formula; space group; system; method; remark; volume [Å³/atom]; expt.
Pb5SSe3Te; I4mm; -0.75% uniaxial strain along [001]; WC; -; 29.4; -
sulfur(IV) oxide; #19; at 2 gigapascals; r2SCAN+D3(BJ); -; 15.0; SO2 (Aea2) at ambient pressure: volume = 18.45 Å³/atom (143 K, diffraction)
InSn; #221; -; r2SCAN+rVV10; -; 26.5; -
TaHf2W3; #123; -; LDA; -; 17.0; -
tungstic oxide; #113; (001)-plane biaxial strain: +0.75%; PBEsol; -; 14.0; unstrained WO3 (P21/c): volume = 13.22 Å³/atom (diffraction)
ScRuNiAl; #216; -; r2SCAN; -; 14.1; -
CsPdBr3; #12; -; HSE06; -; 39.8; -
Ba4AgAs; #10; -; rVV10; -; 50.3; -
In3B2NP4; R3m; -; HISS; -; 17.3; -
CuYGe; #186; -; PET-OMAD-S (machine-learned potential); -; 18.3; -
PdIrGeSi; #65; -; r2SCAN; -; 14.8; -
Cs2PdF6; Fm-3m; -; r2SCAN; -; 20.1; volume = 20.25 Å³/atom (diffraction)
Mg4Cd2TeSe5; #1; +2% uniaxial deformation along [001]; r2SCAN; -; 28.4; -
BaAg2Br8; #97; -1% uniaxial deformation along [110]; r2SCAN; doubtful: it relaxed to a cell whose proportions differ from the given one's by over 8%; 33.7; -
4H-ZnS; P63mc; -; optB88-vdW; -; 20.1; volume = 19.81 Å³/atom (4-layer polytype, diffraction)
Ga2Al3Sb5; C2; -; r2SCAN; -; 29.3; -